DFT results

We ran r2SCAN+rVV10 on CoBiS3 (C2/m) and found that its mean distance d_avg of the 4 nearest atoms from the Bi site is 2.816 Å.

We ran DFT-r2SCAN on NaSrHgBi (F-43m) ((001)-plane biaxial strain: -3%) and found that its E_strained − E_unstrained is 11.90 meV per atom and its avg. in-plane stress (+ = tension) is -2.082 GPa.

We ran GW (G0W0@HSE06) on Si2H7NS (Cc) and found that its computed direct gap Eg,dir is 5.278 eV.

When beta-PbO (Pbcm) (+1% uniaxial strain along [010]) is calculated with AK13, the median ħω of optical transitions is 6.078 eV.

When TiSn2S4Se2 (Cm) is calculated with r2SCAN+D3(BJ), the orientationally averaged effective hole mass (harmonic average) is 0.421 m0.

We ran DFT-HSE06 on SrCuCrS3 (Cmcm) (120° spin spiral) and found that its maximum site-projected spin moment is 3.028 μ_B.

When Cs2SrCdSb2 (P-4m2) is calculated with DFT (LDA), the computed direct gap Eg,dir is 0.539 eV.

When ErCoC (P42/mmc) (uniaxial strain ε = +0.8% along [100]) is calculated with DFT-r2SCAN (remark: doubtful: the cells may be in different spin or electronic states, so their differences needn't come from the stated change), the density of states N(E) averaged over approximately EF ± 0.2 eV is 0.584 states/eV per atom, the spin polarisation near the Fermi level is -42.78 %, the maximum site-projected spin moment is 2.919 μ_B, the E_strained − E_unstrained is 12.88 meV per atom and the axial stress under uniaxial loading (tensile positive) is 2.717 GPa.

When C10H4Br2N4S4 (P21/c) (at 3 GPa) is calculated with rVV10, the volume is 13 Å^3/atom. In the lab, C10H4Br2N4S4 (P21/c) at ambient pressure shows a volume of 15.41 Å³/atom (296 K, diffraction).

When AgAlFBr3 (P1) is calculated with PET-MAD-S 1.6 (machine-learned potential), the frequency of the lowest Γ-point optical mode (negative values denote imaginary frequencies) is 33.58 cm^-1.

When ordered GeS0.25Se0.5Te0.25 (P2/m) (at 3 GPa) is calculated with DFT-r2SCAN, the volume is 22 Å^3/atom.

When ordered Cd2Sn0.5Si0.5O4 (P2/m) is calculated with DFT-r2SCAN, the minimum first-shell coordination distance d_min of Sn is 2.064 Å and the longest Sn–neighbour distance in the first coordination sphere is 2.075 Å.

When NbSe2 (P63/mmc) ((0001)-plane biaxial strain: -3%) is calculated with rev-vdW-DF2, the volume is 21 Å^3/atom. Experiment gives unstrained NbSe2 (P-6m2) a volume of 22.24 Å³/atom (diffraction).

When LiLaNiSi (F-43m) is calculated with MACE-MPA-0 (machine-learned potential) (remark: doubtful: the cell is unstable against strain in DFT), the G_Hill is 22.13 GPa, the E_Hill is 61.28 GPa, the C11 is 152.3 GPa, the C12 is 56.40 GPa, the C44 is 12.41 GPa and the Poisson's ratio (Hill) is 0.384.

We ran DFT-r2SCAN on LaPt3 (Pm-3m) and found that its density of states N(E) averaged over approximately EF ± 0.2 eV is 0.553 states/eV per atom, its Fermi velocity averaged over the Fermi surface is 4.708 10⁵ m/s, its G_Hill is 52.34 GPa, its E_Hill is 141.3 GPa, its C11 is 213.8 GPa and its C12 is 129.3 GPa.

When Ta6Zr6PdPt3 (R3) is calculated with MACE-MPA-0 (machine-learned potential), the G_Hill is 56.40 GPa, the E_Hill is 152.8 GPa, the C11 is 249.7 GPa, the C12 is 135.1 GPa, the C13 is 146.0 GPa and the C33 is 225.1 GPa.

When Ba2Cu2AsSbF2 (P4mm) ((001)-plane biaxial strain: -1.2%) is calculated with DFT-HSE06, the density of states N(E) averaged over approximately EF ± 0.2 eV is 0.239 states/eV per atom.

We ran DFT-PBEsol on Eu2PtCuAl4 (Amm2) and found that its density is 7.093 g/cm3, its mean nearest-neighbor separation is 2.627 Å, its cell parameter a is 7.044 Å, its lattice parameter b is 4.141 Å, its length of lattice vector c is 10.76 Å and its avg. 1NN shell distance (Eu site) is 3.409 Å.

We ran DFT-HSE06 on PbHgSTe (I-4m2) and found that its computed band gap is 0.0 eV.

We ran rev-vdW-DF2 on HfTi2PdNi3As4 (Pm) (remark: doubtful: it includes the strain energy of another functional's geometry) and found that its formation enthalpy is -0.7 eV atom⁻¹.

We ran HSE06+D3 on C10H6S2 (P-1) (at 0.5 GPa) and found that its volume is 11 Å^3/atom. Experiment gives C10H6S2 (P-1) at ambient pressure a volume of 11.80 Å³/atom (298 K, diffraction).

When RaAgSF (P4/nmm) is calculated with TASK, the computed direct gap Eg,dir is 2.510 eV.

When Ni3AgInBi (P-6m2) is calculated with DFT-r2SCAN, the density is 10.38 g/cm3, the mean nearest-neighbor separation is 2.578 Å, the cell parameter a is 4.546 Å, the length of lattice vector c is 5.436 Å and the mean distance d_avg of the 11 nearest atoms from the Ag site is 2.852 Å.

When ordered Hf2Fe2CuRhAl0.5In1.5 (Fmm2) ((001)-plane biaxial strain: +1%) is calculated with HSE12s, the computed band gap is 0.0 eV.